{"compound": "SiC2N4", "space_group": "Pn-3m", "system": "under an applied pressure of 4 GPa", "method": "LDA", "mean electronic relative permittivity": 2.626, "long-wavelength refractive index (mean over directions)": 1.621, "birefringence (extraordinary less ordinary index)": 0.000}
{"compound": "ZnTe", "method": "PBEsol+U", "remark": "doubtful", "mean electronic relative permittivity": 8.846, "long-wavelength refractive index (mean over directions)": 2.974, "measured": "electronic permittivity 7.28 (300 K), refractive index 2.7 (zincblende, 300 K)"}
{"compound": "SrAcAlO4", "space_group": "I4mm", "method": "AM05", "mean electronic relative permittivity": 4.178, "long-wavelength refractive index (mean over directions)": 2.044, "birefringence (extraordinary less ordinary index)": 0.000}
{"compound": "AlInWO6", "space_group": "P312", "method": "PBEsol", "mean electronic relative permittivity": 5.852, "long-wavelength refractive index (mean over directions)": 2.419, "birefringence (extraordinary less ordinary index)": 0.187}
{"compound": "Ca2OsO6", "space_group": "P-3", "method": "PBEsol", "remark": "doubtful: two programs disagree under PBEsol", "mean electronic relative permittivity": 8.425, "long-wavelength refractive index (mean over directions)": 2.903}
{"compound": "CN", "space_group": "Pnnm", "method": "PBEsol", "mean electronic relative permittivity": 5.290, "long-wavelength refractive index (mean over directions)": 2.300, "measured": "CN (Pbca): refractive index 1.462 (film, at 670 nm, 100 K, two-laser interferometry)"}
{"compound": "Fr2LuAgI6", "space_group": "Fm-3m", "method": "r²SCAN", "mean electronic relative permittivity": 4.010, "long-wavelength refractive index (mean over directions)": 2.002, "birefringence (extraordinary less ordinary index)": 0.000}
{"compound": "InGaAl2Sb3As", "space_group": "Cm", "method": "r²SCAN", "remark": "doubtful", "mean electronic relative permittivity": 11.91, "long-wavelength refractive index (mean over directions)": 3.452}